First-principles data

hybrid DFT (HSE06) gives a neutral Cu vacancy in AgCu2Cl4 [P-42m] (28-atom cell) a net spin moment of the cell of 5 μB.
DFT (PBEsol) predicts that the neutral Cu vacancy (V(Cu)) (site 1 of 3) in CaCu12 [C2/m] (26-atom supercell, Ca-rich conditions) has a defect formation energy of 1.1 eV.
PET-OMat-S (machine-learned potential) gives Fe5Ti4V (110) [P4/mmm] (thickness t = 8.2 Å) a surface energy of 2.4 J/m2.
In the lab, As3In5P2 (alloy, F-43m) shows a band gap of 0.79 eV (film, 77 K, photoluminescence). HISS gives As3In5P2 (100) [I-4m2] (thickness t = 4.2 Å) a calculated smallest direct gap of 2.521 eV.
DFT (r2SCAN) predicts that SSe2Sr3 (11-20) [P-3m1] (thickness t = 8.7 Å) has an ionization energy of 4.4 eV.
HISS predicts that GeSi (010) [P21/m] (H-terminated 5.9 Å slab) has an electron affinity of 2.9 eV.
PBEsol+DMFT predicts that C3SiTiW [P3m1] has a largest lasting moment of a d shell in the paramagnet of 0.096 μB, a largest instantaneous moment of a d shell of 1.468 μB and a mass enhancement of the quasiparticles of 1.045.
DFT (r2SCAN) predicts that a neutral Mg vacancy in MgYSn2 [P4/mmm] (32-atom cell, from the pure elements) has a defect formation energy of 0.5 eV.